At the r²SCAN level, Y$_{10}$RuCd$_3$ (space group #194) shows a calculated energy band gap of 0.0 eV.
According to r²SCAN, Pd$_5$PtSn$_2$ (space group #55) has a number of 5p electrons per tin atom in filled states of 2.4 and an E$_F$-referenced center of mass of the occupied Sn 5p partial DOS of -4.35 eV.
At the r²SCAN level, Sr$_2$EuSbO$_6$ (space group #14) shows a fully spin-polarised energy range at the top of the valence band of 0.83 eV and a spin splitting between the conduction band edges of 3.40 eV.
According to r²SCAN, Sc$_6$GaAs$_2$Se$_3$ (space group #12) has an interband imaginary permittivity ε″ at 0.5 eV of 19, an interband imaginary permittivity ε″ at 0.75 eV of 14, an interband imaginary permittivity ε″ at 1 eV of 15, an interband imaginary permittivity ε″ at 1.25 eV of 14, an interband imaginary permittivity ε″ at 1.5 eV of 12 and an interband imaginary permittivity ε″ at 2 eV of 9.9.
According to r²SCAN+rVV10, Cu$_2$CrS$_4$ (space group #111) has an E$_{form}$ of -0.4 eV/atom.
According to r²SCAN, Nb$_{14}$WFe (space group #123) has a Fe magnetic moment of 2.38 Bohr magnetons.
At the HSE06 level, MnRuRhGe (space group #216) shows a calculated energy band gap of 0.0 eV.
According to HSE06, Hf$_3$CS$_3$ (space group #11) has a calculated energy band gap of 0.0 eV.
At the r²SCAN level, PdSn$_3$ (space group #63) shows a mean atomic volume of 23 Å3/atom. Experiment gives PdSn3 (Cmce) a volume of 22.45 Å³/atom (diffraction).
According to r²SCAN, MgInCrS$_4$ (space group #74) has a mean Cr spin moment together with the spin it induces in its surroundings of 3 Bohr magnetons.
At the r²SCAN shifted to the HSE06 gap level, Cs$_2$Ce(BO$_3$)$_2$ (space group #166) shows a zero-frequency electronic refractive index of 1.81, a high-frequency dielectric constant of 3.27, a refractive index at 589 nm of 1.86, an optical birefringence (λ → ∞) of 0.135, a birefringence at a wavelength of 589 nm of 0.160 and an Abbe number of 18.
At the r²SCAN level, La$_3$Co$_2$Ga$_9$ (space group #71) shows a mean atomic volume of 19 Å3/atom.
At the r²SCAN+rVV10 level, C$_{14}$H$_{12}$CoN$_4$ (space group #15) shows a number of 3d electrons per cobalt atom in filled states of 7.3, a mean energy of the filled cobalt 3d states measured from the valence band edge of -2.23 eV, a number of 2p electrons per carbon atom in filled states of 2.8, a mean energy of the filled carbon 2p states measured from the valence band edge of -5.23 eV, a number of 2p electrons per nitrogen atom in filled states of 3.4 and a mean energy of the filled nitrogen 2p states measured from the valence band edge of -5.14 eV.
At the r²SCAN level, InGa$_2$ (space group #65) shows an E$_{form}$ of 0.1 eV/atom.
According to r²SCAN, MnCu$_4$Sn (space group #216) has a G-modulus of 63.1 GPa, an E of 162 GPa, a Poisson's ratio of 0.29, a ρ$_{calc}$ of 8.56 g/cm3, a bulk modulus B of 126 GPa and a universal anisotropy index (5G_V/G$_R$ + K$_V$/K$_R$ − 6) of 0.08.
At the r²SCAN+rVV10 level, InSn2Bi (space group P4/mmm) shows a G-modulus of 6.7 GPa, an E of 19.2 GPa, a Poisson's ratio of 0.44, a ρ$_{calc}$ of 8.34 g/cm3, a bulk modulus B of 51.3 GPa and a universal anisotropy index (5G_V/G$_R$ + K$_V$/K$_R$ − 6) of 5.6.